Computed values

HSE06 predicts that InN (indium(III) nitride) (space group No. 216) has an average volume per atom of 15.4 Å^3/atom. In experiments on InN (P63mc), the volume is 15.39 Å³/atom (diffraction).